DFT results

When Sr2CaRhS6 (strontium calcium rhodium sulfide) (No. 14) is calculated with r2SCAN+rVV10, the mean atomic volume is 22 Å^3/atom. We ran GGA-PBEsol on the Cu-Ga compound Cu3Ga (No. 225) and found that its mean atomic volume is 12 Å^3/atom. When Ge2CdBi2 (No. 139) is calculated with LDA, the mean atomic volume is 25 Å^3/atom. When Fr3CuAg2Sb2 (C2/m) is calculated with r²SCAN, the mean atomic volume is 39 Å^3/atom. When VW3Se8 (vanadium tungsten selenide) (No. 44) is calculated with GFN1-xTB (tight binding), the mean atomic volume is 18 Å^3/atom. When Al2In4Sb3As3 (No. 115) is calculated with GGA-PBEsol, the mean atomic volume is 29 Å^3/atom. We ran HSE06 on CaFeNiSi2 (calcium iron nickel silicide) (No. 119) and found that its mean atomic volume is 15 Å^3/atom. We ran r2SCAN+rVV10 on TiSn2S6 (titanium tin sulfide) (No. 162) and found that its mean atomic volume is 22 Å^3/atom. When Cd4S3Se (No. 6) is calculated with HSE06, the mean atomic volume is 26 Å^3/atom. When the Fe-Co-Ga compound FeCo6Ga3 (No. 11) (+1.5% uniaxial strain parallel to [100]) is calculated with GGA-PBEsol, the mean atomic volume is 11 Å^3/atom. When SrCa3Cu4 (P3m1) (+1% uniaxial strain along [1-100]) is calculated with PET-OMAD-S (machine-learned potential), the mean atomic volume is 27 Å^3/atom. We ran PET-OMat-S+D3(BJ) (machine-learned potential) on H8TiN2F6 (No. 164) (at p = 3 GPa) and found that its mean atomic volume is 8 Å^3/atom. When H8TiN2F6 (P-3m1) at ambient pressure is measured, the volume is 8.39 Å³/atom (diffraction). We ran SevenNet-l3i5 (machine-learned potential) on the Y-Ir-Al compound YIrAl (No. 189) and found that its mean atomic volume is 19 Å^3/atom. We ran PET-OMAD-S (machine-learned potential) on the Co-Ir-Pt-Al compound CoIrPt4Al8 (No. 12) (-0.8% equibiaxial strain in (010)) and found that its mean atomic volume is 15 Å^3/atom. When Rh2TiGe (Fm-3m) is calculated with GGA-PBEsol, the mean atomic volume is 14 Å^3/atom. We ran HSE06 on the Ba-Co-Ni-Ga compound Ba4CoNi3Ga8 (No. 8) and found that its mean atomic volume is 22 Å^3/atom. When Nb3Ru6AlNi2 (Immm) is calculated with HSE06, the mean atomic volume is 14 Å^3/atom. When BeHg3S4 (beryllium mercury sulfide) (No. 215) is calculated with BLYP, the mean atomic volume is 25 Å^3/atom. We ran PET-OMat-S (machine-learned potential) on Y5O7 (yttrium oxide) (No. 12) (+3% uniaxial strain parallel to [010]) and found that its mean atomic volume is 14 Å^3/atom. We ran GGA-PBEsol on Ca2CeAgS4 (calcium cerium silver sulfide) (No. 10) and found that its mean atomic volume is 22 Å^3/atom. We ran rev-vdW-DF2 on Hf2S2SeTe (No. 8) (at p = 4 GPa) and found that its mean atomic volume is 23 Å^3/atom. We ran GFN1-xTB (tight binding) on W3Se4STe (Cm) (at 2 GPa) and found that its mean atomic volume is 18 Å^3/atom. When Cs4Pd2Te3Se (C2/m) (Cm order with 0% unlike pairs) is calculated with MACE-MPA-0 (machine-learned potential), the mean atomic volume is 38 Å^3/atom. When CaAg6Ge2 (calcium silver germanide) (No. 123) is calculated with WC, the mean atomic volume is 19 Å^3/atom.